When neutral Vac_{O} (site 2 of 3) in ordered Zr₀.₂₅Ti₀.₇₅O₂ (space group Cmmm, No. 65) (24-atom cell, from the pure elements) is calculated with MACE-MPA-0+D3(BJ) (machine-learned potential), the formation enthalpy is 4.63 eV.
When neutral Vac_{O} (site 5 of 6) in ordered Hf₀.₂₅Zr₀.₇₅O₂ (space group Pmm2, No. 25) (24-atom cell, from the pure elements) is calculated with MACE-MPA-0+D3(BJ) (machine-learned potential), the formation enthalpy is 5.87 eV.
When Al0.5In0.5N (alloy, wurtzite, P63mc) is measured, the optical gap is 2.56 eV (film, sputtered on sapphire, degenerate n-type 10^20-10^21 cm-3, Burstein-Moss shifted). We ran HSE06@PBE on ordered Al₀.₅In₀.₅N (space group P4/mmm, No. 123) and found that its calculated bandgap is 2.40 eV.
We ran GGA-PBEsol on As substituting for Ge in wurtzite SiGe (space group P63mc) (1 in 18) and found that its substitution energy is 0.50 eV.
We ran GGA-PBE on GaAlAsSb (space group P3m1, No. 156) and found that its unit cell dimension a is 4.236 Å and its c lattice constant is 6.958 Å.
When P substituting for S (next to 1 Mo and 2 Ti) in TiMo2TaS8 (space group Pmm2) (1 in 32) is calculated with r²SCAN+D3(BJ)-ATM, the density of states within about 0.4 eV of the Fermi energy is 0.378 states/eV per atom.
When the (0001) surface of GaInO3 (space group R-3) (9.4 Å film) is calculated with GGA-PBEsol, the VBM depth below vacuum is 6.42 eV.
We ran revPBE on the (100) FeCoNi surface (space group I4mm, No. 107) (6.1 Å film) and found that its density of states within about 0.2 eV of the Fermi energy is 0.955 states/eV per atom, its degree of spin polarisation around EF is -67.50 % and its maximum spin magnetic moment on a single atom is 3.002 μ_B.
As measured, GeO2 (P42/mnm) has a volume of 9.21 Å³/atom (diffraction). When GeO₂ (germanium dioxide) (space group C222₁, No. 20) is calculated with MACE-MPA-0 (machine-learned potential), the average volume per atom is 17.3 Å3/atom.
We ran GGA-PBEsol on the (101) face of PtS (platinum(II) sulfide) (space group P4₂/mmc, No. 131) (9.2 Å film) and found that its conduction band minimum below the vacuum level is 5.28 eV.
When the (110) face of MgV₂O₆ (magnesium metavanadate) (space group C2/m, No. 12) (13.0 Å film) is calculated with GGA-PBE, the conduction band minimum below the vacuum level is 5.24 eV.
When the (110) face of ThCl₄ (thorium tetrachloride) (space group I4₁/amd, No. 141) (14.9 Å film) is calculated with GGA-PBEsol, the conduction band minimum below the vacuum level is 4.47 eV.
When the (100) ThCr2Si2-type Ba122 surface (9.8 Å film) is calculated with GGA-PBEsol (remark: doubtful), the E_surf is 1.53 J m-2.
We ran r²SCAN on the (110) zinc-blende ZnS surface (space group F-43m, No. 216) (11.4 Å film) and found that its mean distance to the closest neighbouring atom is 2.288 Å, its film thickness (nucleus to nucleus) is 9.792 Å and its minimum atomic pair distance r_min is 2.251 Å.
We ran GGA-PBE on neutral Li_{S} in Li₂S (lithium sulfide) (space group Immm, No. 71) (under +3.6% of biaxial strain in the (110) plane, 24-atom cell) and found that its total spin moment ms of the cell is 1 μ_B and its maximum spin magnetic moment on a single atom is 0.064 μ_B.
When the (110) face of coloradoite (mercury telluride) (7.0 Å film) is calculated with GGA-PBE, the E_surf is 0.14 J m-2.
We ran PET-MAD-S 1.6+D3(BJ) (machine-learned potential) on ordered SnS₁.₅Se₀.₅ (space group C2/m, No. 12) and found that its average volume per atom is 23.8 Å3/atom.
We ran HSE on the (11-20) LiSbTe₂ surface (space group R-3m, No. 166) (6.4 Å film) (remark: doubtful: the step to a band edge, which was taken from another method's bands, may not hold here) and found that its calculated bandgap is 0.00 eV.
When Al_{Ge} (site 1 of 2) in R8 germanium (1 in 32) is calculated with GGA-PBE, the density of states within about 0.4 eV of the Fermi energy is 0.186 states/eV per atom.
We ran optB88-vdW on Ta₃NbS₇Se (space group P3m1, No. 156) (remark: doubtful) and found that its density of states within about 0.4 eV of the Fermi energy is 0.655 states/eV per atom.
When CdMgZn₂O₄ (space group Amm2, No. 38) is calculated with GGA-PBEsol, the harmonic mean of the directional hole effective masses is 0.472 m_e, the Hill-averaged shear modulus GH is 27.02 GPa, the Hill Young's modulus EH is 75.11 GPa, the max. Γ phonon freq. (computed cell) is 574.8 cm-1, the enthalpy of mixing ΔH_mix from the Amm2 end members CdZn₃O₄ and CdMg₃O₄ is -3.521 meV per atom and the ν_VRH is 0.390.
We ran r²SCAN on the (100) surface of ZrSiO4 (space group I-4m2) (3.7 Å film) and found that its calculated minimum vertical band gap is 4.637 eV.
When ordered Hf₀.₅Zr₀.₅S₂ (space group Pc, No. 7) is calculated with GGA-PBEsol, the electron effective mass is 0.84 m_e.
When the (001) NaTmO₂ surface (space group I4₁/amd, No. 141) (10.3 Å film) is calculated with GGA-PBE, the mean distance to the closest neighbouring atom is 2.244 Å, the film thickness (nucleus to nucleus) is 8.151 Å and the minimum atomic pair distance r_min is 2.152 Å.
When the (100) PtZnAl₄ surface (space group I422, No. 97) (12.3 Å film) is calculated with GGA-PBE, the work function Φ is 4.25 eV.
When HfTaS₂Se₂ (space group Pm, No. 6) is calculated with PBE+D3(BJ), the average layer-to-layer distance is 5.922 Å.
Measurements on Si (Fd-3m) find a band gap of 1.1 eV (crystalline). When Si (silicon) is calculated with GGA-PBE, the calculated bandgap is 0.58 eV.
In the lab, Fe0.2Co0.8 (alloy) shows a saturation moment per atom of 1.95 μB. When FeCo₄ (space group I4/mmm, No. 139) is calculated with revPBE, the net spin moment is 1.80 μB/atom.
We ran GGA-PBEsol on Hg₂ZnSeTe₂ (space group Imm2, No. 44) (remark: without LO-TO splitting) and found that its highest-frequency Γ mode without LO–TO splitting is 181 cm-1.
We ran RPBE on ordered Mg₀.₁₂₅Zn₀.₈₇₅O (space group Pm, No. 6) and found that its calculated max. energy gap near EF is 1.083 eV and its calculated HOMO-LUMO energy gap ΔEHL is 1.083 eV.
When neutral Vac_{O} (3-fold site) in zabuyelite (lithium carbonate) (36-atom cell, from the pure elements) is calculated with GGA-PBE, the formation enthalpy is 4.88 eV.
When the (001) anatase-type zirconia surface (space group I4₁/amd, No. 141) (8.0 Å film) is calculated with GGA-PBE, the VBM depth below vacuum is 5.94 eV.